DFT results

Task: estimate the DFT (PBEsol) result for perovskite URbO3 (remark: without LO-TO splitting).
Answer: highest optical phonon frequency at Γ 402 1/cm

Q: What does TM give for GaB5N3P3 (space group Cm, monoclinic)?
A: The DOS within ~0.4 eV of EF is 0.140 states/eV per atom.

Q: What does SevenNet-0+D3(BJ) (machine-learned potential) give for As4SO7 (space group P-1, triclinic)?
A: The bulk modulus is 10 GPa.

Task: estimate the HSE06+D3(BJ) result for C10H22MgN4O16P4 (space group P-1, triclinic).
Answer: calculated band gap 5.69 eV

Q: What does r2SCAN+rVV10 give for MnTa2S2Se4 (space group P3m1, trigonal) (remark: doubtful: the cells may be in different spin or electronic states, so their differences needn't come from the stated change)?
A: The magnetization M is 0.50 μ_B/atom.

Q: What does SCAN give for SnAl2SrBa2O9 (space group P-3m1, trigonal)?
A: The DOS within ~0.4 eV of EF is 0.703 states/eV per atom.

Q: What does HSE06 hybrid DFT give for GaInB2As4 (space group Cm, monoclinic) (under an applied pressure of 2.5 GPa)?
A: The calculated band gap is 0.91 eV.

Measurements on Fe0.5Ni0.5 (alloy, Fm-3m) find an ordered moment of 2.6 μB (for Fe, neutron diffraction and magnetometry).
Task: estimate the MS-B86bl result for FeNi (space group P42/mmc, tetragonal) (relaxed from Pmmm).
Answer: DOS within ~0.2 eV of EF 0.551 states/eV per atom, spin polarization around the Fermi energy -47.93 % and largest atomic spin magnetic moment 2.873 μ_B

Task: estimate the WC result for Al3Ir2Mn (space group P4/mmm, tetragonal).
Answer: magnetization M 0.26 μ_B/atom

Experimentally, unstrained Li3N (P6/mmm) has a band gap of 2.2 eV (300 K).
Task: estimate the HSE06 hybrid DFT result for beta-Li3N (space group P63/mmc, hexagonal) (+4.5% shear, axes [11-20] and [1-100]).
Answer: calculated band gap 2.24 eV

Experiment gives unstrained NbSe2 (CdI2 type, P-3m1) a = 3.53, c = 6.29 Å (listed with 1050 C). Experiment gives unstrained NbSe2 (P63/mmc) a density of 6.3 g/cm³.
Task: estimate the r2SCAN+D3(BJ) result for 1T-NbSe2 (space group P-3m1) (+2.4% uniaxial strain along [1-100]).
Answer: a-axis lattice constant 3.541 Å, unit-cell edge length c 6.210 Å, ρ 6.270 g/cm3, average nearest-neighbor distance 2.601 Å, shortest center-to-vertex distance in the Nb coordination polyhedron 2.601 Å and longest Nb bond length in the first coordination shell 2.612 Å

Q: What does DD-r2SCANH give for CdBiO2F (space group P21/m)?
A: The calculated direct band gap is 4.734 eV.

Q: What does MACE-MPA-0 (machine-learned potential) give for Sr2MgNbO6 (space group C2/m)?
A: The isotropic shear modulus μ (Hill approximation) is 42.27 GPa, the Young's modulus E in the Hill approximation is 113.5 GPa, the Poisson's ratio (Voigt–Reuss–Hill average) is 0.342, the longitudinal sound velocity vl (polycrystalline) is 6.018 km s⁻¹, the transverse acoustic velocity vT in polycrystalline form is 2.948 km s⁻¹ and the Debye temperature from elastic constants is 416.4 K.

Q: What does PBEsol+DMFT give for AlV3 (space group Cmcm, orthorhombic)?
A: The maximum dynamically screened moment of a d shell in the paramagnetic state is 0.260 μ_B, the maximum equal-time d-shell moment is 1.950 μ_B and the effective mass enhancement is 1.330.

Q: What does MACE-MPA-0 (machine-learned potential) give for hcp Cu (space group P63/mmc) (+1.5% biaxial strain in the (0001) plane) (remark: without LO-TO splitting)?
A: The highest optical phonon frequency at Γ is 236 1/cm.

Q: What does WC give for Au4PtSc5 (space group P4/mmm, tetragonal)?
A: The DOS within ~0.2 eV of EF is 0.777 states/eV per atom.

Q: What does r2SCAN meta-GGA give for Ga4In4As6BiSb (space group Pm, monoclinic)?
A: The atomic volume is 27.6 Å³/atom.

Q: What does r2SCAN+D3(BJ) give for AuAgS (space group Ima2, orthorhombic) (ordered P1 structure with 50% unlike-atom pairs)?
A: The E_form is -0.07 eV per atom.

Task: estimate the HSE06 hybrid DFT result for Hf2AgAs4 (space group P-4m2).
Answer: calculated band gap 0.00 eV

Q: What does r2SCAN meta-GGA give for NiTiSi2 (space group Cmcm, orthorhombic)?
A: The ρ is 4.990 g/cm3, the average nearest-neighbor distance is 2.309 Å, the a-axis lattice constant is 3.477 Å, the b lattice parameter is 16.88 Å, the unit-cell edge length c is 3.691 Å and the average Ti-site bond length (14 nearest neighbors) is 2.921 Å.

Task: estimate the HSE12s result for Ni4Pt3Mn (space group P4/mmm, tetragonal) (+0.5% (001) biaxial strain) (remark: not the ground state).
Answer: magnetization M 1.21 μ_B/atom

Task: estimate the DFT (PBEsol) result for AlRu6 (space group R-3, rhombohedral) (same cell size and shape as Cu6Al).
Answer: DOS within ~0.2 eV of EF 0.984 states/eV per atom

Q: What does DFT (PBEsol) give for W2B3 (space group Imm2, orthorhombic) (+0.5% (100) biaxial strain)?
A: The calculated band gap is 0.00 eV.

Q: What does r2SCAN meta-GGA give for NbNaSe2 (space group P-6m2, hexagonal)?
A: The me* is 0.54 mₑ.

Q: What does EAM (force field) give for Co4Ti3 (space group I4/mmm, tetragonal)?
A: The isotropic shear modulus μ (Hill approximation) is 42.60 GPa, the Young's modulus E in the Hill approximation is 116.0 GPa, the c11 is 154.5 GPa, the c12 is 129.4 GPa, the c13 is 131.3 GPa and the c33 is 158.7 GPa.

Task: estimate the r2SCAN meta-GGA result for Ti2GeSiO8 (space group I-4, tetragonal) (same cell size and shape as Zr2GeSiO8) (remark: doubtful).
Answer: me* 2.52 mₑ

Task: estimate the DFT-LDA result for Al8Ni2Nb (space group Immm, orthorhombic) (+1.5% (100) biaxial strain) (remark: doubtful: the average over energy may be far from the value at the Fermi level itself, and can even change the other way).
Answer: DOS within ~0.4 eV of EF 0.320 states/eV per atom

In the lab, Sm2O2Se (P-3m1) shows a volume of 18.36 Å³/atom (diffraction).
Task: estimate the HSE06 hybrid DFT result for Sm2O2Se (space group P-3m1, trigonal).
Answer: atomic volume 18.5 Å³/atom

Q: What does WC give for MgZn2 (space group C2/c) (+1.5% biaxial strain in the (001) plane, other dimensions held)?
A: The DOS within ~0.2 eV of EF is 0.250 states/eV per atom.

Q: What does mBEEF give for Heusler Co2FeGe (+1% (001) biaxial strain)?
A: The atomic volume is 11.6 Å³/atom.

Q: What does HSE06 hybrid DFT give for Zr2AuAg3K4S8 (space group C2, monoclinic)?
A: The calculated direct band gap is 2.635 eV.

Task: estimate the mBJ result for VNb2TaO10 (space group Cm, monoclinic) (under an applied pressure of 6 GPa).
Answer: hole effective mass mh* harmonically averaged over directions 2.060 mₑ